First-principles data

According to DFT (LDA), antifluorite Rb$_{2}$S has a theoretical electronic band gap of 1.91 eV. According to DFT (LDA), TaPt$_{2}$Ga (Fm$\bar{3}$m) has a theoretical electronic band gap of 0.00 eV. At the DFT (PBEsol) level, ordered Mg$_{0.5}$Zn$_{0.5}$O (P4/mmm) (-1.2% biaxial strain parallel to (001)) shows a strain perpendicular to the (001) plane of 1.090 %. At the PBE+D4 level, CdZn$_{2}$Se$_{3}$ (I$\bar{4}$m2) shows a cell volume per atom of 24.7 Å^3/atom. At the DFT (PBEsol) level, ZrNbMoC2 (#160) shows a cell volume per atom of 13.0 Å^3/atom. According to DFT (PBEsol), ordered Ga$_{0.5}$Al$_{0.5}$N (P4/mmm) (-0.75% uniaxial strain parallel to [110]) has a bulk elastic modulus of 252 GPa. According to DFT (LDA), ferroelectric NaNO$_{2}$ (-1% biaxial strain parallel to (010)) has a strain-induced change in total energy of 0.514 meV/atom and a ⟨σ$_{∥}$⟩ (tension positive) of -0.709 GPa. According to PET-OMAD-S (machine-learned potential), ordered CdTe$_{0.75}$S$_{0.25}$ (P$\bar{4}$3m) has a cell volume per atom of 31.7 Å^3/atom. At the DFT (PBEsol) level, MgZnAl$_{4}$O$_{8}$ (F$\bar{4}$3m) shows a static k value of 8.5. At the DFT (r2SCAN) level, TiW$_{2}$ (P$\bar{3}$m1) shows an enthalpy of formation of -0.06 eV per atom. At the PET-OMAD-S (machine-learned potential) level, Ta (Im-3m) (at 12 GPa) shows a cell volume per atom of 16.6 Å^3/atom. Experimentally, Ta (Im-3m) at ambient pressure has a volume of 18.06 Å³/atom (diffraction). At the DFT (PBEsol) level, 2H-SiC (P6$_{3}$mc) (+4.5% biaxial strain parallel to (10$\bar{1}$0)) shows a cell volume per atom of 11.1 Å^3/atom. When unstrained SiC (P63mc) is measured, the volume is 10.34 Å³/atom (diffraction). At the DFT (PBE) level, zinc blende AlP (F$\bar{4}$3m) (under 0.5 GPa pressure) shows an orientationally averaged effective hole mass (harmonic average) of 0.353 m₀. According to HSE06@PBE, GeSiO4 (I-4) has a theoretical electronic band gap of 6.79 eV. At the DFT (r2SCAN) level, ZnLa (Pm-3m) (on the lattice of MgLa) shows a Debye characteristic temperature from elastic data of 191.0 K. At the MACE-MPA-0 (machine-learned potential) level, MAX-phase Ti$_{2}$CGe shows an enthalpy of formation of -0.85 eV per atom.